In experiments on P (Cmce) at ambient pressure, the volume is 19.03 Å³/atom (293 K, diffraction). HSE06+D3(BJ) gives simple cubic phosphorus (at p = 5 GPa) an average volume per atom of 13.0 Å3/atom.
HSE12s gives Ga2Al2NP3 (Cm) an average volume per atom of 17.4 Å3/atom.
rev-vdW-DF2 gives TaPtTe5 (Cmcm) (+3% biaxial strain in the (010) plane) an average volume per atom of 29.1 Å3/atom.
r2SCAN predicts that Zr3Rh2PdAlIn2 (Amm2) (-2% biaxial strain in the (001) plane) has an average volume per atom of 18.1 Å3/atom.
LDA predicts that MnLaSiN (P4/nmm) (uniaxially strained by -2.4% along [001]) has an average volume per atom of 14.7 Å3/atom.
r2SCAN+rVV10 gives ordered Sn0.5Ge0.5Se (Pmn21) (uniaxially strained by +0.5% along [100]) an average volume per atom of 25.5 Å3/atom.
PBEsol gives Pd3Rh2 (R-3m) (uniaxially strained by +0.8% along [1-100]) an average volume per atom of 14.1 Å3/atom.
PET-OMAD-S (machine-learned potential) predicts that SnCaSrGeSe4 (P1) has an average volume per atom of 26.8 Å3/atom.
PBEsol predicts that NiPd4In (Cmmm) (at 6 GPa) has an average volume per atom of 14.2 Å3/atom.
Experiment gives GaP (F-43m) a volume of 20.24 Å³/atom (diffraction). GFN1-xTB (tight binding) predicts that GaP (gallium(III) phosphide) (R-3m) has an average volume per atom of 23.6 Å3/atom.
HISS gives orthorhombic SnTi3 an average volume per atom of 17.4 Å3/atom.
PBEsol predicts that CdHgSeTe (P3m1) (uniaxially strained by -1.2% along [1-100]) has an average volume per atom of 31.4 Å3/atom.
PET-MAD-S 1.6 (machine-learned potential) gives SnCaBaAs2 (Cmc21) an average volume per atom of 30.5 Å3/atom.
rev-vdW-DF2 predicts that Pt3NbS8 (P-3m1) has an average volume per atom of 18.8 Å3/atom.
As measured, C8H7BrO2 (P-1) at ambient pressure has a volume of 10.70 Å³/atom (173 K, diffraction). r2SCAN+D4 predicts that C8H7BrO2 (P-1) (at p = 2 GPa) has an average volume per atom of 9.3 Å3/atom.
rev-vdW-DF2 gives MoW3S2Se4Te2 (P3m1) an average volume per atom of 21.0 Å3/atom.